DFT results

We ran SevenNet-0 (machine-learned potential) on orthorhombic MoFeIr2 intermetallic [Pmmm, #47] (remark: not the ground state) and found that its B0 is 293 GPa. When chalcopyrite CdGeAs2 is calculated with optB88-vdW, the B0 is 51 GPa. When it is measured, the bulk modulus is 69.9 GPa (from the measured elastic constants of Hailing et al. 1982). We ran SevenNet-0 (machine-learned potential) on Ca2YRuO6 [C2/m] (remark: not the ground state) and found that its B0 is 138 GPa. When tetragonal LaAgIn5 intermetallic [P4/mmm, #123] is calculated with HSE06, the B0 is 53 GPa. When beta-cristobalite-type GeO2 [I-42d, #122] is calculated with MACE-MPA-0 (machine-learned potential), the B0 is 26 GPa. In experiments on GeO2 (amorphous), the bulk modulus is 23 GPa. We ran HSEsol on tetragonal CsRbPtCl4Br2 [I-4m2, #119] and found that its B0 is 12 GPa. We ran PET-MAD-S 1.6 (machine-learned potential) on trigonal strontium magnesium silver antimonide Sr3Mg2Ag2Sb4 [P-3m1, #164] and found that its B0 is 41 GPa. When hexagonal cesium ytterbium sulfide CsYbS2 [P63/mmc, #194] is calculated with HSE06, the B0 is 46 GPa.